Relaxed structures from a DFT study of Hf on B's site in BAs (F-43m)

They can include metastable forms and reference structures, such as a clean host or a free molecule. Learned potentials proposed many of the starting structures, and made any amorphous part.

A periodic cell (As27B26Hf, atomic moments summing to 0.6 μB), relaxed in r2SCAN with forces of up to 0.57 eV/Å left:
54
Lattice="-7.1767 0 7.1767 0 7.1767 7.1767 -7.1767 7.1767 0" pbc="T T T"
Hf -0.807 0.799 0.769
As -3.563 3.567 3.547
As -5.953 5.959 3.558
As -8.333 8.348 3.605
B -9.55 4.777 4.779
B -4.758 4.763 4.765
B -7.138 7.144 4.775
B -9.556 9.556 4.762
As -3.568 5.958 5.948
As -5.955 3.567 5.952
As -8.355 5.971 5.964
As -10.749 8.362 5.959
As -5.965 8.359 5.963
As -8.357 10.752 5.957
B -7.134 4.78 7.148
B -4.779 7.138 7.145
B -9.55 7.171 7.163
B -11.89 9.605 7.155
B -7.166 9.553 7.163
B -9.602 11.891 7.152
As -8.321 3.618 8.328
As -10.75 5.965 8.34
As -3.627 8.334 8.32
As -5.955 10.75 8.339
As -5.962 5.965 8.353
As -8.36 8.364 8.358
As -10.759 10.764 8.354
As -12.896 8.457 8.467
As -8.453 12.869 8.475
B -9.552 4.762 9.538
B -7.161 7.165 9.548
B -4.759 9.556 9.541
B -11.882 7.146 9.6
B -14.27 9.617 9.612
B -9.555 9.559 9.56
B -7.131 11.876 9.599
B -11.949 11.963 9.572
B -9.613 14.284 9.593
As -8.355 5.958 10.732
As -5.949 8.358 10.729
As -10.757 8.353 10.754
As -13.142 10.814 10.81
As -8.344 10.757 10.751
As -10.8 13.157 10.81
B -9.597 7.144 11.875
B -7.133 9.596 11.868
B -11.948 9.562 11.958
B -14.342 12.006 12.002
B -12.001 14.346 12.003
As -8.461 8.475 12.823
As -10.787 10.799 13.144
As -13.28 13.284 13.265
B -9.578 9.571 14.246
B -12.001 12.007 14.32

A periodic cell (As27B26Hf, charge +2, atomic moments summing to 0.6 μB), relaxed in r2SCAN with forces of up to 0.30 eV/Å left:
54
Lattice="-7.1767 0 7.1767 0 7.1767 7.1767 -7.1767 7.1767 0" pbc="T T T"
B -2.389 2.391 0.008
Hf -6.242 6.234 0.985
B -2.456 0.035 2.446
B -4.775 2.392 2.411
B -0.033 2.462 2.443
B -2.391 4.778 2.41
As -3.591 3.593 3.588
As -8.385 8.389 3.587
As -5.991 5.992 3.688
B -4.754 0.029 4.73
B -7.167 2.389 4.8
B -2.398 2.403 4.795
B -9.578 4.809 4.788
B -4.774 4.778 4.794
B -7.206 7.21 4.805
B -2.385 7.162 4.801
B -4.806 9.581 4.788
As -5.992 3.612 5.974
As -8.379 5.991 5.98
As -3.607 5.991 5.977
As -10.777 8.388 5.976
As -5.987 8.381 5.981
As -8.382 10.781 5.977
B -4.752 2.467 7.157
B -7.184 4.802 7.18
B -2.46 4.754 7.16
B -9.558 7.208 7.161
B -4.798 7.185 7.181
B -7.204 9.56 7.163
As -8.383 3.607 8.363
As -10.675 5.988 8.364
As -5.989 5.992 8.37
As -8.378 8.38 8.371
As -3.602 8.384 8.364
As -13.141 8.649 8.398
As -5.986 10.675 8.368
As -10.774 10.778 8.371
As -8.637 13.143 8.403
B -4.796 4.799 9.569
B -11.912 7.23 9.613
B -7.184 7.185 9.565
B -9.575 9.575 9.556
B -7.235 11.913 9.617
As -8.382 5.99 10.749
As -10.742 8.411 10.795
As -5.991 8.384 10.751
As -8.411 10.742 10.796
As -13.166 10.784 10.762
As -10.779 13.17 10.762
B -7.201 4.76 11.908
As -13.143 13.15 12.906
As -8.395 8.399 13.141
As -10.746 10.749 13.133
B -11.928 11.932 14.284
